First-principles data

AM05 gives Cu6SnSi [Pmm2] (+2.4% uniaxial strain along [010], other dimensions held) a DOS within ~0.2 eV of EF of 0.240 states/eV per atom, a strain-induced change in total energy of 3.944 meV atom⁻¹ and a stress along the uniaxial loading direction (positive for tension) of 3.963 GPa. GGA-PBE predicts that cubic O3SrTi has a calculated smallest direct gap of 2.174 eV. As measured, O3SrTi (Pm-3m) has a smallest direct gap of 3.85 eV (spectroscopic ellipsometry at room temperature). GGA-PBE predicts that GaIn2N6Sc3 [R3] has an εs of 13.6. MACE-MPA-0 (machine-learned potential) predicts that ordered Ga0.5Al0.5N [P3m1] has an atomic volume of 11.2 Å³/atom.